First-principles data

In the lab, unstrained WS2 (P63/mmc) shows a highest zone-centre phonon of 438.3 cm⁻¹ (powder, 300 K, infrared reflectance). We ran PBE+D3(BJ) on WS2 in P63/mmc (+3% biaxial strain in the (0001) plane) (remark: without LO-TO splitting) and found that its highest phonon wavenumber at q = 0 (without LO–TO splitting) is 423 cm-1. We ran GGA-PBEsol on NaKI2 in R-3m, no. 166 (+1.5% biaxial strain parallel to (0001)) (remark: without LO-TO splitting) and found that its highest phonon wavenumber at q = 0 (without LO–TO splitting) is 146 cm-1. When Ti2SrBaO6 in P4/mmm, no. 123 (uniaxial [001] strain of +1.5%, laterally clamped) is calculated with GGA-PBE (remark: without LO-TO splitting), the highest phonon wavenumber at q = 0 (without LO–TO splitting) is 644 cm-1. We ran GGA-PBE on Cs2Cd2Cl3Br3 in P-6m2 (remark: without LO-TO splitting) and found that its highest phonon wavenumber at q = 0 (without LO–TO splitting) is 224 cm-1. When Sn2SeO3 in R-3m, no. 166 is calculated with WC (remark: without LO-TO splitting), the highest phonon wavenumber at q = 0 (without LO–TO splitting) is 525 cm-1. When VNbTaZrC4 in R3m, no. 160 is calculated with PET-OMat-S (machine-learned potential) (remark: without LO-TO splitting), the highest phonon wavenumber at q = 0 (without LO–TO splitting) is 661 cm-1. When Zn4S3Se in P3m1, no. 156 (3 GPa) is calculated with CHGNet 0.3.0 (machine-learned potential) (remark: without LO-TO splitting), the highest phonon wavenumber at q = 0 (without LO–TO splitting) is 299 cm-1. When AuLi2AsSe4 in P-42m is calculated with SevenNet-l3i5 (machine-learned potential) (remark: without LO-TO splitting), the highest phonon wavenumber at q = 0 (without LO–TO splitting) is 316 cm-1. We ran PET-OMat-S (machine-learned potential) on Ga2Cr3Ta3 in Pmm2, no. 25 (remark: without LO-TO splitting) and found that its highest phonon wavenumber at q = 0 (without LO–TO splitting) is 263 cm-1. When SrF2 (Fm-3m) is measured, the highest zone-centre phonon is 383 cm⁻¹ (fluorite, 300 K). We ran GGA-PBE on cubic SrF2 (remark: doubtful; without LO-TO splitting) and found that its highest phonon wavenumber at q = 0 (without LO–TO splitting) is 266 cm-1. When RhCo in P-6m2 (+2.4% biaxial strain in the (10-10) plane, other dimensions held) is calculated with GGA-PBEsol (remark: without LO-TO splitting), the highest phonon wavenumber at q = 0 (without LO–TO splitting) is 238 cm-1. When a two-dimensional crystal of SbI3 (+1.6% equibiaxial in-plane strain) is calculated with DFT-LDA (remark: without LO-TO splitting), the highest phonon wavenumber at q = 0 (without LO–TO splitting) is 182 cm-1. Experiment gives InN (F-43m) a highest zone-centre phonon of 457 cm⁻¹ (film, Raman scattering). When InN in F-43m, no. 216 is calculated with DFT-LDA (remark: without LO-TO splitting), the highest phonon wavenumber at q = 0 (without LO–TO splitting) is 466 cm-1. We ran MACE-MPA-0+D3(BJ) (machine-learned potential) on La2Si2O7 in Fd-3m, no. 227 (-2.4% uniaxial deformation along [001]) (remark: without LO-TO splitting) and found that its highest phonon wavenumber at q = 0 (without LO–TO splitting) is 690 cm-1. When Al4Sb3P in P-43m, no. 215 ((001) in-plane biaxial strain of -3%, no out-of-plane cell relaxation) is calculated with GGA-PBEsol (remark: without LO-TO splitting), the highest phonon wavenumber at q = 0 (without LO–TO splitting) is 401 cm-1. When NbMoN2 in P-6m2 (at 5 GPa) is calculated with GGA-PBEsol (remark: without LO-TO splitting), the highest phonon wavenumber at q = 0 (without LO–TO splitting) is 598 cm-1. We ran GGA-PBE on PtAl2 in I4/mmm (-3% biaxial strain in the (001) plane) (remark: without LO-TO splitting) and found that its highest phonon wavenumber at q = 0 (without LO–TO splitting) is 420 cm-1. When CrTiN2 in P2/m, no. 10 is calculated with MACE-MPA-0 (machine-learned potential) (remark: without LO-TO splitting), the highest phonon wavenumber at q = 0 (without LO–TO splitting) is 474 cm-1. Experimentally, ScGdO3 (Pnma) has a highest zone-centre phonon of 669 cm⁻¹ (single crystal, polarized Raman scattering at room temperature). When ScGdO3 in Pmm2, no. 25 is calculated with MACE-MPA-0 (machine-learned potential) (remark: without LO-TO splitting), the highest phonon wavenumber at q = 0 (without LO–TO splitting) is 566 cm-1. We ran PET-OMat-S (machine-learned potential) on AlGaSc6C2 in P4/mmm, no. 123 (remark: without LO-TO splitting) and found that its highest phonon wavenumber at q = 0 (without LO–TO splitting) is 563 cm-1. We ran r2SCAN meta-GGA on Cu2Sc in P6/mmm, no. 191 (3 GPa) (remark: without LO-TO splitting) and found that its highest phonon wavenumber at q = 0 (without LO–TO splitting) is 236 cm-1. In experiments on unstrained InSb (zincblende, F-43m), the highest zone-centre phonon is 179.6 cm⁻¹ (300 K, polarized micro-Raman). When wurtzite InSb (-1% biaxial strain parallel to (0001)) is calculated with DFT-LDA (remark: without LO-TO splitting), the highest phonon wavenumber at q = 0 (without LO–TO splitting) is 184 cm-1. When MoW in Cmme, no. 67 ((001) in-plane biaxial strain of +1.6%, no out-of-plane cell relaxation) is calculated with GGA-PBEsol (remark: without LO-TO splitting), the highest phonon wavenumber at q = 0 (without LO–TO splitting) is 244 cm-1. We ran GGA-PBEsol on double perovskite NbScBa2O6 (+0.8% biaxial strain parallel to (001)) (remark: without LO-TO splitting) and found that its highest phonon wavenumber at q = 0 (without LO–TO splitting) is 782 cm-1. When unstrained AlP (F-43m) is measured, the zone-centre TO phonon is 54.3 meV. When zincblende AlP in F-43m, no. 216 ((110) in-plane biaxial strain of +2.4%, no out-of-plane cell relaxation) is calculated with DFT-LDA (remark: without LO-TO splitting), the highest phonon wavenumber at q = 0 (without LO–TO splitting) is 418 cm-1. When In2SeS in Pm, no. 6 (-1% uniaxial deformation along [100]) is calculated with PBE+D3(BJ) (remark: without LO-TO splitting), the highest phonon wavenumber at q = 0 (without LO–TO splitting) is 284 cm-1. When AlInSc2O6 in R3, no. 146 is calculated with SevenNet-l3i5 (machine-learned potential) (remark: without LO-TO splitting), the highest phonon wavenumber at q = 0 (without LO–TO splitting) is 644 cm-1. We ran GGA-PBEsol on Zn2SSe in P3m1, no. 156 (remark: without LO-TO splitting) and found that its highest phonon wavenumber at q = 0 (without LO–TO splitting) is 302 cm-1. We ran GGA-PBE on GaAlO3 in R3c (-1% uniaxial strain along [0001]) (remark: without LO-TO splitting) and found that its highest phonon wavenumber at q = 0 (without LO–TO splitting) is 691 cm-1. When Pb3ZnO4 in P4mm, no. 99 (uniaxial [100] strain of +1%, laterally clamped) is calculated with PBE+D3(BJ) (remark: without LO-TO splitting), the highest phonon wavenumber at q = 0 (without LO–TO splitting) is 471 cm-1. When PbCdZn2 in F-43m, no. 216 is calculated with PET-OMat-S (machine-learned potential) (remark: without LO-TO splitting), the highest phonon wavenumber at q = 0 (without LO–TO splitting) is 84 cm-1. Experimentally, MgTiO3 (R-3) has a highest zone-centre phonon of 714 cm⁻¹ (powder, 293 K, Raman spectroscopy). We ran GGA-PBE on MgTiO3 in Pm-3m (remark: without LO-TO splitting) and found that its highest phonon wavenumber at q = 0 (without LO–TO splitting) is 615 cm-1.